Calculated properties

PbCl2, sheet by HSEsol => calculated band gap 3.91 eV
WMoIn2As2 [C2/m], (100) slab, 18.7-Å-thick slab by DFT (PBE) => calculated band gap 0.00 eV
MoO2, sheet by DFT (PBEsol) => calculated band gap 0.99 eV
L12 MnNi3 [Pm-3m], (111) slab, 4.1-Å-thick slab by RPBE => calculated band gap 0.00 eV [experiment: bulk MnNi3 (ordered fcc, Pm-3m): band gap 0 eV (metallic, no gap)]
PtPb4 [P4/nbm] by r2SCAN meta-GGA => calculated band gap 0.00 eV [experiment: band gap 0 eV (a metal, no gap)]
Ru2ZnGe [P4/mmm], (110) slab, 8.4-Å-thick slab by r2SCAN+rVV10 => calculated band gap 0.00 eV
Rb2FCl [Pma2] by r2SCAN meta-GGA => calculated band gap 5.33 eV
ordered ZnS0.5Se0.5 [Cm] by r2SCAN meta-GGA => calculated band gap 1.89 eV
ordered Sc0.75Al0.25N [C2/m] by DFT (PBEsol) => calculated band gap 0.24 eV
Si3C [R3m], (11-20) slab, 6.8-Å-thick slab by RPBE => calculated band gap 0.00 eV
BeCd4Se2Te3 [Cm] by PBEsol+D3 => calculated band gap 0.54 eV
KO4Cl, (001) film, thickness ≈ 7 Å, Se substituted for the outermost O by LAK => calculated band gap 1.60 eV
B8P3N5 [Cm] by HSE06@PBE => calculated band gap 2.00 eV
FeCo2Ni [Pmm2] by DFT (PBEsol) => calculated band gap 0.00 eV
Ba4TiFeTa2O12 [I4/mmm] by DFT (PBEsol) => calculated band gap 0.00 eV
AlCu [R-3m], (10-11) slab, 9.6-Å-thick slab by DFT (PBE) => calculated band gap 0.00 eV [experiment: bulk AlCu (body-centered orthorhombic): band gap 0 eV (metallic, no gap)]
AgCu2Sn [P21/m] by r2SCAN meta-GGA => calculated band gap 0.00 eV
ordered Ba0.5Sr0.5O [P4/mmm] by GW (G0W0@PBE) => calculated band gap 3.54 eV
wurtzite BP, (10-10) slab, 13.9-Å-thick slab by HSEsol => calculated band gap 1.18 eV [experiment: bulk BP (adamantine, F-43m): band gap 2.0 eV (300 K)]
B3N2As [C2/m] by optB88-vdW => calculated band gap 0.00 eV
KLiNb2O6 [C2] by DFT (PBEsol) => calculated band gap 3.61 eV
GeS2 [P42/nmc] by HSE06@PBE => calculated band gap 2.15 eV [experiment: GeS2 (phase not stated): band gap 3.4 eV]
InGaS2Te [Imm2], (010) slab, 11.2-Å-thick slab by HSE06 hybrid DFT (remark: doubtful: the cell's symmetry or starting geometry may have kept it from a lower structure) => calculated band gap 0.00 eV
spinel CdCr2S4 [Fd-3m] by HSE06 hybrid DFT => calculated band gap 1.82 eV [experiment: optical gap 1.6 eV (spinel, 300 K, approximate)]
diaspore (HAlO2), (010) slab, 5.7-Å-thick slab by HSE06@PBE => calculated band gap 6.20 eV
Sn2TeSSe2 [P2/m], sheet, 1L by PBEsol+D3(BJ) => calculated band gap 0.00 eV
ordered Hf0.5Zr0.5Se2 [P2/c], sheet, 2 ML by rSCAN => calculated band gap 0.79 eV
W2Se3Te [Pmn21], sheet, 2 layers by HSE06@PBE => calculated band gap 1.50 eV
double perovskite Cs2AgInF6 [Fm-3m], (110) slab, 12.7-Å-thick slab by HSE06@PBE => calculated band gap 4.14 eV
K2NaSb [P63mc] by PBE0@PBE => calculated band gap 1.40 eV
YAgMg [P-62m] by r2SCAN meta-GGA => calculated band gap 0.00 eV
NbP [I41md], (110) slab, 14.2-Å-thick slab by HSE03 (remark: doubtful: the gap is so narrow that the bands may be crossed or inverted) => calculated band gap 0.14 eV [experiment: bulk NbP (I41md): band gap 0 eV (a metal, no gap)]